Simulation summary

Zn2In2GaAs3Te2 (P1) / r2SCAN+rVV10 / ΔHf -0.41 eV per atom
In2AlN3 (Cmc2_1) / DFT-r2SCAN / electronic contribution to the dielectric constant from r2SCAN 6.05
ordered BeGe0.5Si0.5N2 (Pmn2_1) / DFT-r2SCAN / net magnetic moment μ 0.00 Bohr magnetons per atom
Ba2PdHO2 (Immm), (110) face / r2SCAN+rVV10 / work function 2.07 eV
Fe2Pd5Pt2 (C2/m), (201) face / DFT-r2SCAN / surface formation energy 1.58 J m⁻²
LaAs3O9 (C222_1) / DFT-HSE06 / computed VBM–CBM gap 5.23 eV
AgI (I4/mmm) / HSE06+D3 / volume 29.6 Å³/atom [experimental value: AgI (P6mm): volume 34.45 Å³/atom (diffraction)]
Bi2CdO4 (P2_1/c) / DFT-HSE06 / computed VBM–CBM gap 3.72 eV